We ran optB88-vdW on hcp Au [P63/mmc] ((11-20) biaxial strain, ε = -0.5%) (remark: without LO-TO splitting) and found that its highest optical phonon frequency at Γ is 147 cm-1.

We ran DFT (PBE) on Zr2CrB2 [P4/mbm] (+3% biaxial strain in the (001) plane) (remark: not the ground state) and found that its density of electronic states g(E) within roughly 0.2 eV on either side of the Fermi level is 0.690 states/eV per atom, its spin polarization near the Fermi level is -48.65 %, its maximum local spin moment is 1.149 μB, its elastic strain energy is 25.23 meV/atom and its half-trace of the in-plane stress tensor (compression negative) is 9.863 GPa.

We ran MACE-MPA-0 (machine-learned potential) on YScNi2Ga10 [Pmmm] and found that its lowest q = 0 optical phonon frequency ν_opt (minus sign if imaginary) is 51.95 cm-1.

When CdSn2As2 [R-3m] is calculated with DFT (PBEsol), the heat of formation is -0.1 eV/atom.

When a two-dimensional structure of SnS (cell parameters taken from SnSe) is calculated with r2SCAN meta-GGA (remark: doubtful: it relaxed to a cell whose proportions differ from the given one's by over 8%; without LO-TO splitting), the highest optical phonon frequency at Γ is 322 cm-1.

We ran PET-OMAD-S (machine-learned potential) on Hf2SSe2Te [P3m1] (P3m1 order with 10% unlike pairs) (remark: doubtful: it includes the strain energy of another functional's geometry) and found that its heat of formation is -1.3 eV/atom.

We ran DFT (PBEsol) on Sb3AlN3As [P3m1] and found that its atomic volume is 18 Å³ per atom.

When In2GaN3 [Imm2] is calculated with rev-vdW-DF2, the atomic volume is 15 Å³ per atom.

When a two-dimensional structure of GeSc2Te4 (ε = +2.4% along the shortest lattice translation, zero transverse strain) is calculated with SCAN, the valence band maximum below the vacuum level is 5.6 eV.

We ran DFT (PBEsol) on Ca2SbCl [P3m1] and found that its lowest q = 0 optical phonon frequency ν_opt (minus sign if imaginary) is 75.17 cm-1, its average high-frequency dielectric constant is 5.674 and its direction-averaged n(0) is 2.382.

When Zn5S4Se [R3m] (under uniaxial strain of -0.5% in the [1-100] direction) is calculated with Stillinger-Weber (force field), the elastic strain energy is 0.120 meV/atom and the stress along the uniaxial loading direction (positive for tension) is -0.336 GPa.

We ran DFT (PBEsol) on CsRbTeI6 [F-43m] (+3% uniaxial strain along [001]) and found that its computed minimum direct energy gap is 1.458 eV.

We ran PET-OMAD-S+D3(BJ) (machine-learned potential) on WMoS4 [P-6m2] (under uniaxial strain of +0.5% in the [0001] direction) and found that its lowest q = 0 optical phonon frequency ν_opt (minus sign if imaginary) is 36.12 cm-1.

When Li2GeO3 [Cmc21] (-0.5% biaxial strain in the (010) plane) is calculated with r2SCAN meta-GGA, the atomic volume is 10 Å³ per atom. As measured, unstrained Li2GeO3 (Cmc21) has a volume of 10.66 Å³/atom (diffraction).

When ScGaY2N4 [P-42m] is calculated with PBEsol0, the computed minimum direct energy gap is 2.350 eV.

We ran DFT (PBE) on AgNiAsBr [R3m] (pressurized to 1.5 GPa) and found that its lattice constant a is 3.535 Å, its c is 21.93 Å, its ρ is 6.746 g/cm³, its mean nearest-neighbour distance is 2.510 Å, its smallest first-neighbour distance of nickel is 2.394 Å and its longest Ni–X distance (X = first-shell neighbor) is 2.573 Å.

When 10H-ZnS [P63mc] (-1.5% uniaxial strain along [11-20], other dimensions held) is calculated with PBE0@PBE, the computed minimum direct energy gap is 4.104 eV. As measured, unstrained ZnS (zincblende, F-43m) has a band gap of 3.68 eV (300 K).

We ran SCAN on CaV2O6 [C2/m] and found that its hole eff. mass (directional harmonic avg.) is 5.657 m_e.

We ran optB88-vdW on GeSiO4 [I41md] (cell parameters taken from SnSiO4) and found that its electron effective mass is 0.20 m_e.

When Ga4As3N [P-43m] is calculated with r2SCAN meta-GGA (remark: doubtful), the density of electronic states g(E) within roughly 0.2 eV on either side of the Fermi level is 0.046 states/eV per atom.

When Sc2InN3 [I4/mmm] (-0.5% biaxial strain in the (001) plane) is calculated with DFT (PBE), the elastic strain energy is 0.750 meV/atom and the half-trace of the in-plane stress tensor (compression negative) is -1.822 GPa.

We ran DFT (PBEsol) on FeCoNiAl [P4mm] (sheared by +3% between the [100] and [001] axes) and found that its mean nearest-neighbour distance is 2.406 Å, its smallest first-neighbour distance of nickel is 2.431 Å and its longest Ni–X distance (X = first-shell neighbor) is 2.867 Å.

When C40 NbSi2 (under uniaxial strain of +1.5% in the [1-100] direction) is calculated with AM05, the density of electronic states g(E) within roughly 0.2 eV on either side of the Fermi level is 0.384 states/eV per atom.

When SrZn2Ge2 [I4/mmm] is calculated with r2SCAN+D3(BJ), the density of electronic states g(E) within roughly 0.2 eV on either side of the Fermi level is 0.178 states/eV per atom.